Calculated properties

## CuGeAsS in Pmn21, carriers: holes
HSE06 with spin-orbit coupling where it matters, at 300 K results
density-of-states mass of the holes in HSE06: 0.66 mₑ

## Ba₇CrTi₂₀O₃₆ in P1
r²SCAN+U results
shear modulus: 86 GPa
Young's modulus: 214 GPa

## CoSi₄ in I4/mmm
GGA-PBEsol results
volume: 13.8 Å³/atom

## Ni2HfSi in Pnma
GGA-PBEsol results
bulk modulus: 196 GPa

## Fe₇InN₂ in Fm3̄m, point defect V_{N}⁰, N-rich
r²SCAN results
formation energy: 0.88 eV

## tetradymite-type Sb2Te2Se in R-3m, (0001) surface
the study of adsorption in HSE06+D4 (starting from r²SCAN+rVV10's structures) results
remark: at this coverage
adsorption energy of H by HSE06+D4: 1.29 eV

## hexagonal diamond Si in P63/mmc
r²SCAN results
net magnetic moment: 0.00 μB/atom

## GdPt₄In (331) surface in F4̄3m
r²SCAN results
surface energy: 1.43 J/m2

## orthorhombic stannous tungstate
HSE results
net magnetic moment: 0.00 μB/atom

## Ce₃HgO (210) surface in Pm3̄m
r²SCAN+rVV10 results
surface energy: 1.25 J/m2

## In₄GeBi₄ in I4/m
r²SCAN+rVV10 results
density: 9.07 g/cm³
energy above competing phases: 180 meV/atom
cohesive energy: 2.61 eV/atom
states at Fermi level: 0.53 per eV per atom

## Zr₄CN (110) surface in Imma, slab: large
r²SCAN results
adsorption energy of O by r2SCAN: -3.723 eV

## Al2BiP in I-42d
HSE06 with spin-orbit coupling results
overall share of the valence edge's spins on one axis in HSE06: 50 %
spin splitting at the conduction edge in HSE06: 0.000 meV
linear coefficient of the conduction edge's spin splitting in HSE06: 0.00 eV Å
share of Rashba's pattern in the conduction edge's spins in HSE06: 0.00 %
valley splitting of the valence edge in HSE06: 0.000 meV
excess of the least direct gap over the band gap with spin-orbit coupling in HSE06: 0.00 eV

## Mg₃RhIn (170) surface in Cmcm
r²SCAN results
surface energy: 1.07 J/m2

## Mg8Cd3SnS12 in P1
r²SCANh results
formation energy: -1.32 eV/atom

## Na2TeO4 in Pbcn
HSE results
theoretical band gap: 4.00 eV

## RbKZnI₄ in P2₁/m
r²SCAN+rVV10 results
formation energy: -1.28 eV/atom

## ordered W₀.₅Mo₀.₅ in Fd3̄m, isolated Te solute atom
r²SCAN results
heat of solution of Te: 2.18 eV
heat of solution of Te at saturation: 2.71 eV
change of volume by one atom of Te: 3.4 Å³

## Hg4TeSeS2 in I-42m
r²SCAN+rVV10 results
density: 7.79 g/cm³
energy above competing phases: 45 meV/atom
cohesive energy: 1.97 eV/atom
states at Fermi level: 0.01 per eV per atom

## CaLa₂Te₄ in I4̄2d
HSE results
theoretical least direct gap: 1.85 eV
theoretical band gap with spin-orbit coupling: 1.54 eV

## Ho₃CBi in Pm3̄m
r²SCAN+rVV10 results
volume: 22.8 Å³/atom

## LuBi₇Sb₈O₃₂ in C2
r²SCAN results
formation energy: -1.62 eV/atom

## Ti₄NbIn₃ in I4/mmm
r²SCAN results
shear modulus: 49 GPa
Young's modulus: 128 GPa

## ordered Ga₀.₅Al₀.₅Sb in R3m, temperature: 300, carriers: holes, doping: 19
phonons at Γ and the response to a field (r²SCAN+rVV10) results
static permittivity, as AMSET was given it: 13.7
polar phonon's effective energy: 32 meV

## Mg₃P₂ (trimagnesium diphosphide) in P3̄m1, point defect Hᵢ
r²SCAN, against HSE06's band edges results
defect's donor level, below the conduction-band bottom: 0.84 eV
defect's deepest level, from the nearer band edge: 0.84 eV
defect's acceptor level, above the valence-band top: 1.02 eV
formation energy of interstitial H⁺ at the valence-band top: 0.77 eV

## MgBe₂As₂ in P3̄m1
the study of doping limits (r²SCAN, against HSE06's band edges) results
n-type doping limit below the conduction-band bottom: 0.30 eV
p-type doping limit above the valence-band top: -0.75 eV

## Zr₃GaC in Cmcm
r²SCAN results
adsorption energy of N by r2SCAN: -3.19 eV

## HfSnO4 in Cmmm
the study of doping limits (r²SCAN, against HSE06's band edges) results
n-type doping limit below the conduction-band bottom: -0.45 eV
p-type doping limit above the valence-band top: 0.67 eV

## Nb₂WSe₂S₄ in Cm
rev-vdW-DF2 results
volume: 19.6 Å³/atom

## CuCrP2S6 in P21/c
r²SCAN+rVV10 results
volume: 19.7 Å³/atom
experiment: CuCrP2S6 (Pc): volume = 19.53 Å³/atom (diffraction)

## HfFeGe₂ in Pbam
r²SCAN results
net magnetic moment: 0.00 μB/atom

## Y₂MoO₆ in P2₁2₁2₁, element: O, face: (1 0 1)
r²SCAN results
energy of a vacancy of O in a face: 2.38 eV